AgSbO3 (Fd-3m) | BLYP | cell volume per atom 15 Å³ per atom; vs experimental value: volume 13.44 Å³/atom (298 K, diffraction)
SrHfO3 (Pnma) | B3LYP | cell volume per atom 14 Å³ per atom
PbAlO(BO3) (Pnma) | HSE06+D3 | cell volume per atom 11 Å³ per atom; vs experimental value: volume 11.33 Å³/atom (diffraction)
spinel CdCr2Se4 | optB88-vdW | cell volume per atom 23 Å³ per atom; vs experimental value: volume 22.12 Å³/atom (diffraction)
α-Sr3(PO4)2 (R-3m) | DFT-HSE06 | cell volume per atom 13 Å³ per atom; vs experimental value: volume 12.69 Å³/atom (diffraction)
molybdenum iodide MoI2 (Cmce) | BEEF-vdW | cell volume per atom 39 Å³ per atom; vs experimental value: volume 34.64 Å³/atom (diffraction)
face-centered cubic Rh | PBEsol, at 300 K with vibrations, on the crystal relaxed again in that | cell volume per atom 14 Å³ per atom; vs experimental value: volume 13.75 Å³/atom (diffraction)
siderite (FeCO3) | DFT (LDA) | cell volume per atom 9 Å³ per atom; vs experimental value: volume 9.76 Å³/atom (diffraction)